Simulation summary

With Tersoff (force field), we obtain for orthorhombic GeSi$_{7}$ (space group No. 38) (+0.5% uniaxial strain parallel to [001]) (remark: without LO-TO splitting) a highest-frequency Γ mode without LO–TO splitting of 527 1/cm.

Calculations on tetragonal BiMgK (space group No. 129) with r2SCAN (remark: without LO-TO splitting) yield a highest-frequency Γ mode without LO–TO splitting of 253 1/cm.

Calculations on monoclinic LaSbTe$_{3}$ (space group No. 11) with MACE-MPA-0 (machine-learned potential) (remark: without LO-TO splitting) yield a highest-frequency Γ mode without LO–TO splitting of 153 1/cm.

In the lab, HfS2 (P-3m1) shows a highest zone-centre phonon of 340.2 cm⁻¹ (1T, 300 K, Raman scattering). With rev-vdW-DF2, we obtain for 1T-HfS$_{2}$ (space group No. 164) (remark: without LO-TO splitting) a highest-frequency Γ mode without LO–TO splitting of 329 1/cm.

Calculations on elpasolite-type InAgCs$_{2}$F$_{6}$ with PBEsol (remark: without LO-TO splitting) yield a highest-frequency Γ mode without LO–TO splitting of 472 1/cm.

Calculations on CdI2-type MgBr2 (space group P-3m1) (+0.5% biaxial strain in the (0001) plane) with PET-MAD-S 1.6+D3(BJ) (machine-learned potential) (remark: without LO-TO splitting) yield a highest-frequency Γ mode without LO–TO splitting of 320 1/cm.

With PET-OMat-S (machine-learned potential), we obtain for GdN (space group Fm-3m) (-0.5% biaxial strain in the (110) plane) (remark: without LO-TO splitting) a highest-frequency Γ mode without LO–TO splitting of 102 1/cm.

Calculations on trigonal RbCsBr$_{2}$ (space group No. 164) with PBEsol (remark: without LO-TO splitting) yield a highest-frequency Γ mode without LO–TO splitting of 90 1/cm.

As measured, HgS (P3121) has a highest zone-centre phonon of 342 cm⁻¹ (Raman and infrared spectroscopy). With PET-MAD-S 1.6 (machine-learned potential), we obtain for HgS (space group P63mc) (remark: without LO-TO splitting) a highest-frequency Γ mode without LO–TO splitting of 279 1/cm.

With PBE, we obtain for Mg2SnGeO6 (space group R3) (remark: without LO-TO splitting) a highest-frequency Γ mode without LO–TO splitting of 635 1/cm.

In the lab, unstrained SiSe2 (bulk chain structure of edge-sharing tetrahedra, Ibam) shows a highest zone-centre phonon of 515 cm⁻¹ (Raman). Calculations on orthorhombic SiSe2 (space group Ibam) (-1.5% biaxial strain in the (100) plane) with rev-vdW-DF2 (remark: without LO-TO splitting) yield a highest-frequency Γ mode without LO–TO splitting of 490 1/cm.

With PBE+D3, we obtain for 2H-AlP (at p = 1.5 GPa) (remark: without LO-TO splitting) a highest-frequency Γ mode without LO–TO splitting of 443 1/cm.

Calculations on tetragonal Al$_{2}$GaNP$_{2}$ (space group No. 119) with PET-OMAD-S (machine-learned potential) (remark: without LO-TO splitting) yield a highest-frequency Γ mode without LO–TO splitting of 500 1/cm.

When unstrained CdSe (zincblende, F-43m) is measured, the zone-centre TO phonon is 169 cm⁻¹ (300 K). With PBEsol, we obtain for zinc-blende CdSe (space group F-43m) (+1.5% biaxial strain in the (111) plane, other dimensions held) (remark: without LO-TO splitting) a highest-frequency Γ mode without LO–TO splitting of 160 1/cm.

Calculations on rock-salt TmAs (space group Fm-3m) with PBEsol (remark: without LO-TO splitting) yield a highest-frequency Γ mode without LO–TO splitting of 171 1/cm.

Measurements on unstrained PdK2Cl4 (P4/mmm) find a highest zone-centre phonon of 332 cm⁻¹ (powder, far-infrared spectrum). Calculations on tetragonal PdK$_{2}$Cl$_{4}$ (space group No. 123) ((001) biaxial strain, ε = +0.75%) with PET-OMAD-S+D3(BJ) (machine-learned potential) (remark: without LO-TO splitting) yield a highest-frequency Γ mode without LO–TO splitting of 335 1/cm.

In the lab, unstrained Sb2SeTe2 (rhombohedral tetradymite-type, R-3m) shows a highest zone-centre phonon of 168 cm⁻¹ (300 K, polarised micro-Raman). With rev-vdW-DF2, we obtain for tetradymite-type Sb$_{2}$SeTe$_{2}$ (space group No. 166) ((0001) biaxial strain, ε = +2.25%) (remark: without LO-TO splitting) a highest-frequency Γ mode without LO–TO splitting of 165 1/cm.

Calculations on cubic GaSb$_{3}$N$_{4}$ (space group No. 215) with LDA (remark: without LO-TO splitting) yield a highest-frequency Γ mode without LO–TO splitting of 455 1/cm.

Calculations on marcasite-type RuSb$_{2}$ (space group No. 58) with RPBE (remark: without LO-TO splitting) yield a highest-frequency Γ mode without LO–TO splitting of 227 1/cm.

Experimentally, In2S3 (tetragonal defect spinel, I41/amd) has a highest zone-centre phonon of 367 cm⁻¹ (Raman scattering). With r2SCAN+rVV10, we obtain for In2S3 (space group R-3m) (remark: without LO-TO splitting) a highest-frequency Γ mode without LO–TO splitting of 297 1/cm.

Calculations on trigonal Al$_{2}$InP$_{3}$ (space group No. 156) ((0001) biaxial strain, ε = -1.2%) with PBEsol (remark: without LO-TO splitting) yield a highest-frequency Γ mode without LO–TO splitting of 442 1/cm.

Calculations on rhombohedral Nb$_{3}$RuO$_{8}$ (space group No. 148) with SevenNet-0 (machine-learned potential) (remark: without LO-TO splitting) yield a highest-frequency Γ mode without LO–TO splitting of 516 1/cm.

Calculations on Fe3Rh (space group Fm-3m) (on the lattice of Fe3Al) with MACE-MPA-0 (machine-learned potential) (remark: without LO-TO splitting) yield a highest-frequency Γ mode without LO–TO splitting of 237 1/cm.

With PBEsol, we obtain for tetragonal CuPbPF (space group No. 123) (remark: without LO-TO splitting) a highest-frequency Γ mode without LO–TO splitting of 375 1/cm.